Volume: theory against experiment

KSrScSi2O7 (P21/c)
- experiment: 13.09 Å³/atom (diffraction)
- calculated, r²SCAN: 13.11 Å³/atom

CeCo2Al8 (Pbam)
- experiment: 16.40 Å³/atom (293 K, diffraction)
- calculated, r²SCAN: 15.99 Å³/atom

eta-MgZn2 (P63/mmc)
- experiment: 16.23 Å³/atom (diffraction)
- calculated, r²SCAN: 16.01 Å³/atom
- calculated, GGA-PBEsol: 15.86 Å³/atom
- calculated, LDA: 15.17 Å³/atom

C6H4Cl3NO2S (P21/c)
- experiment: 14.51 Å³/atom (299 K, diffraction)
- calculated, r²SCAN+rVV10: 13.42 Å³/atom